Task: estimate the HSE06@PBE result for ordered In<sub>0.25</sub>Al<sub>0.75</sub>BN<sub>2</sub> (space group Pmm2).
Answer: calculated lowest direct band-gap energy E<sub>dir</sub> 1.748 eV

Task: estimate the DFT-PBE result for ordered Na<sub>0.5</sub>Li<sub>0.5</sub>Ta<sub>0.5</sub>Nb<sub>0.5</sub>O<sub>3</sub> (space group C2) (-1% uniaxial strain along [001]).
Answer: calculated lowest direct band-gap energy E<sub>dir</sub> 3.923 eV

Q: What does HSE06@PBE give for a sheet of Bi2Se2Te?
A: The calculated lowest direct band-gap energy E<sub>dir</sub> is 1.756 eV.

Task: estimate the PBE0@PBE result for Sn<sub>5</sub>MgO<sub>6</sub> (space group P4mm).
Answer: calculated lowest direct band-gap energy E<sub>dir</sub> 2.648 eV

Q: What does DFT-PBE give for In<sub>2</sub>GeSiO<sub>7</sub> (space group Cm)?
A: The calculated lowest direct band-gap energy E<sub>dir</sub> is 2.101 eV.

When ZrO2 (monoclinic, P21/c) is measured, the smallest direct gap is 5.3 eV (electron energy loss spectroscopy).
Q: What does HSE06@PBE give for zirconium(IV) oxide (space group Pca2<sub>1</sub>)?
A: The calculated lowest direct band-gap energy E<sub>dir</sub> is 6.022 eV.

Experimentally, ZnO (P63mc) has a band gap of 3.38 eV (wurtzite).
Q: What does DFT-PBEsol give for wurtzite ZnO (space group P63mc)?
A: The calculated lowest direct band-gap energy E<sub>dir</sub> is 0.685 eV.

Q: What does PBE+D3(BJ) give for ordered Ge<sub>0.5</sub>Si<sub>0.5</sub>C (space group R3m)?
A: The calculated lowest direct band-gap energy E<sub>dir</sub> is 2.743 eV.

Q: What does PBE0@PBE give for BiSbSeTe<sub>2</sub> (space group R3m) (+3.6% biaxial strain in the (0001) plane) (remark: doubtful: the step to a band edge, which was taken from another method's bands, may not hold here)?
A: The calculated lowest direct band-gap energy E<sub>dir</sub> is 0.281 eV.

Task: estimate the DFT (LDA) result for ScAl3O6 (space group Pm).
Answer: calculated lowest direct band-gap energy E<sub>dir</sub> 3.088 eV

Q: What does DFT-HSE06 give for ordered Sc<sub>0.75</sub>Al<sub>0.25</sub>N (space group C2/m) (-2.4% biaxial strain in the (001) plane)?
A: The calculated lowest direct band-gap energy E<sub>dir</sub> is 2.526 eV.

Q: What does HSE06@PBE give for Ge<sub>5</sub>Si<sub>7</sub> (space group Cm) (+0.5% biaxial strain in the (001) plane)?
A: The calculated lowest direct band-gap energy E<sub>dir</sub> is 1.198 eV.